First-principles data

1. ordered Hf₀.₅Zr₀.₅N (space group P3m1, no. 156): DFT-r2SCAN density of electronic states g(E) within roughly 0.4 eV on either side of the Fermi level 0.247 states/eV per atom
2. MoW₂TiS₈ (space group P3m1, no. 156), uniaxially strained by +1.5% along [11-20]: PBE+D3(BJ) density of electronic states g(E) within roughly 0.4 eV on either side of the Fermi level 0.136 states/eV per atom, E_strain 2.264 meV/atom, uniaxial normal stress (compression negative) 2.876 GPa
3. zinc telluride (space group P6₂22, no. 180): PET-OMAD-S (machine-learned potential) (remark: without LO-TO splitting) ω_max(Γ) 203 cm^-1 [experiment: ZnTe (F-43m): highest zone-centre phonon = 176.8 cm⁻¹ (inelastic neutron scattering at room temperature)]
4. Sn₃CuO₄, 2D sheet, uniaxially strained in-plane by +1.5%, normal to a shortest lattice vector: PBEsol+D3 net magnetic moment μ 0.00 Bohr magnetons per atom
5. Si₂CO₆ (space group C222, no. 21): DFT-PBE (remark: doubtful) directionally averaged hole effective mass (harmonic mean) 2.478 m_0
6. Al2AsSb (space group P-4m2), -1% uniaxial strain along [100]: DFT (LDA) calculated energy band gap 0.75 eV
7. ordered SnSSe₀.₅Te₀.₅ (space group P3m1, no. 156), -2% biaxial strain parallel to (0001): DFT (LDA) volume 24.3 A^3/atom
8. Ni₂CaAs₂ (space group I4/mmm, no. 139): DFT-PBE formation enthalpy -0.67 eV per atom
9. AsTaF8 (space group Cmmm), at 1.5 GPa: PBE+D3(BJ) (remark: doubtful: the result may have an error that comes from the set-up or the analysis) electron band mass 1.27 m_0
10. Bi₂SnPb (space group P-6m2, no. 187): rSCAN (remark: doubtful) density of electronic states g(E) within roughly 0.2 eV on either side of the Fermi level 0.319 states/eV per atom
11. ordered In₀.₇₅Al₀.₂₅P₀.₅As₀.₅ (space group Pmm2, no. 25): LAK calculated energy band gap 1.24 eV
12. ordered Sn₀.₂₅Ge₀.₃₇₅Si₀.₃₇₅ (space group Cm, no. 8): DFT-r2SCAN formation enthalpy 0.11 eV per atom
13. SrMnO3 (space group Pm-3m): optB88-vdW net magnetic moment μ 0.00 Bohr magnetons per atom
14. ordered W₀.₂₅Mo₀.₇₅N (space group C2/m, no. 12): optB88-vdW density of electronic states g(E) within roughly 0.2 eV on either side of the Fermi level 0.440 states/eV per atom
15. B₄Si (space group R-3m, no. 166): DFT-r2SCAN formation enthalpy 0.28 eV per atom [experiment: formation enthalpy = -86.56 kJ/mol (298 K)]
16. ordered In₀.₅Al₀.₅N (space group P3m1, no. 156), -1% biaxial strain parallel to (11-20): DFT-PBEsol (remark: doubtful) average electronic part of the relative permittivity 6.232
17. strontium hydride fluoride (space group F-43m, no. 216), +1.5% biaxial strain parallel to (001): LAK E_strain 2.157 meV/atom, mean in-plane stress (negative in compression) 1.633 GPa
18. GeSSe (space group Pc): SevenNet-0 (machine-learned potential) (remark: doubtful: it relaxed to a cell whose proportions differ from the given one's by over 8%) Hill-averaged shear modulus GH 9.08 GPa, Young's modulus (Voigt–Reuss–Hill average) 22.94 GPa, frequency of the highest optical mode at Γ in the computed cell 345.3 cm^-1, energy relative to the ordered I212121 structure 0.267 meV/atom, Poisson's ratio from the Hill-averaged bulk and shear moduli 0.263, longitudinal sound velocity vl (polycrystalline) 2.763 km/s
19. Al₂Mg₃O₆ (space group R3m, no. 160): DFT-PBEsol electron band mass 0.34 m_0
20. ordered Ta₁.₅Nb₀.₅O₅ (space group Pm, no. 6): HSE06@PBE calculated smallest direct gap 4.519 eV
21. SnReS3Se (space group P3m1): RPBE calculated energy band gap 0.00 eV
22. ordered Ge₀.₂₅Sn₀.₇₅O (space group P4mm, no. 99): rVV10 volume 17.8 A^3/atom
23. WTaTe₄ (space group P-6m2, no. 187): rev-vdW-DF2 volume 26.2 A^3/atom
24. VHfN₂ (space group P-6m2, no. 187): PET-OMAD-S (machine-learned potential) volume 9.8 A^3/atom